DFT results

| compound | space group | case | method | remark | highest zone-center phonon [cm-1] | measured |
|---|---|---|---|---|---|---|
| LaMo₂Ge₂C | P4/mmm | - | PET-OMAD-S (machine-learned potential) | without LO-TO splitting | 558 | - |
| Sc2Zn4AlGa3 | C222 | - | PET-OMat-S (machine-learned potential) | without LO-TO splitting | 308 | - |
| TlTeS | P1 | +2.25% biaxial strain in the (001) plane | PBEsol | without LO-TO splitting | 316 | - |
| Rb₂LiIrI₆ | P-3m1 | at 4 GPa | r2SCAN | without LO-TO splitting | 299 | - |
| InGa₃AlN₅ | R3m | - | GFN1-xTB (tight binding) | without LO-TO splitting | 520 | - |
| fluorite CaF₂ | - | -0.75% uniaxial strain along [111] | r2SCAN | without LO-TO splitting | 334 | unstrained CaF2 (fluorite, Fm-3m): highest zone-centre phonon = 320 cm⁻¹ (Raman spectroscopy) |
| Ta₂O₅ | C2/m | - | r2SCAN | without LO-TO splitting | 1003 | - |
| Ba₄SrO₅ | I4/m | +2.25% shear strain between [110] and [001] | r2SCAN+D4 | without LO-TO splitting | 311 | - |
| Rb₂SBr₄ | I4/mmm | - | PBEsol | without LO-TO splitting | 237 | - |
| Ti₂Sn | P6₃/mmc | - | LDA | without LO-TO splitting | 294 | - |
| Al₄GaN₅ | Immm | -2.4% biaxial strain in the (001) plane | r2SCAN+D4 | without LO-TO splitting | 830 | - |
| Ba₄P₂IBr | P2/m | - | PET-OMat-S (machine-learned potential) | without LO-TO splitting | 221 | - |
| KSc₂NbO₆ | C2/m | - | MACE-MPA-0 (machine-learned potential) | without LO-TO splitting | 755 | - |
| Al₄Se₃S₂ | C2/m | - | PBEsol | without LO-TO splitting | 361 | - |
| α′-Ag3In | Pm-3m | - | HSE06 | without LO-TO splitting | 145 | - |
| ZrTiCSe | P-6m2 | - | MACE-MPA-0 (machine-learned potential) | without LO-TO splitting | 444 | - |
| NaLi₂MoF₆ | R-3 | -1.5% uniaxial strain along [0001] | LC-ωPBE | without LO-TO splitting | 538 | - |
| scheelite-type CaMoO₄ | - | +1% biaxial strain in the (110) plane, other dimensions held | PBEsol | without LO-TO splitting | 875 | unstrained CaMoO4 (I41/a): highest zone-centre phonon = 879 cm⁻¹ (spontaneous Raman) |
| W3Fe5 | P4/mmm | - | HSE06 | without LO-TO splitting | 319 | - |
| ZrAu₄ | I4/m | - | HSE06 | without LO-TO splitting | 177 | - |
| Li₂Se | Fdd2 | - | PET-OMat-S (machine-learned potential) | without LO-TO splitting | 420 | - |
| Hf2ZrGa3Al6 | Fmmm | at 6 GPa | PBEsol | without LO-TO splitting | 366 | - |
| Cd₅HgO₆ | C2/m | - | PBEsol | without LO-TO splitting | 417 | - |
| In₂Ga₂P₃Sb | R3m | on the lattice of In2Ga2As3Sb | PET-OMAD-S (machine-learned potential) | without LO-TO splitting | 314 | - |